First-principles data

compound & symmetry & system & theory & V/N [A^3/atom] & experiment \\
\hline
tetragonal Sn₂SSe & P4/mmm & +1.6% uniaxial strain along [100] & PBEsol & 25.0 & - \\
trigonal In₃NAsSb & P3m1 & at 0.5 GPa & PBEsol & 25.2 & - \\
NaLiCrO4 & Cmcm & - & PBEsol & 12.5 & - \\
rhombohedral La₂AlGaO₆ & R3̄ & at 10 GPa & PBE & 11.1 & - \\
CoPd3Ge2Si2 & P4mm & - & PET-OMat-S (machine-learned potential) & 14.5 & - \\
hexagonal AgCr₃F₁₀ & P6₃mc & - & PBE+U & 15.7 & - \\
6H-SiC & P63mc & -1.2% biaxial strain in the (11-20) plane & GFN1-xTB (tight binding) & 11.1 & unstrained SiC (6-layer polytype, P63mc): volume = 10.36 Å³/atom (diffraction) \\
monoclinic GeSiO₄ & P2₁ & -1.2% biaxial strain in the (100) plane & PBE+D3 & 13.8 & - \\
2H-CuAlO2 & P63/mmc & +1.2% biaxial strain in the (0001) plane & PBEsol+D3 & 10.0 & unstrained CuAlO2 (P63/mmc): volume = 9.99 Å³/atom (diffraction) \\
rhombohedral Ga₂B₂PSb₃ & R3m & - & PBE & 21.9 & - \\
monoclinic TiV₂NbO₈ & C2/m & - & PET-OMat-S (machine-learned potential) & 11.1 & - \\
α-Sn & Fd3̄m & - & r2SCAN & 35.4 & volume = 34.19 Å³/atom (diffraction) \\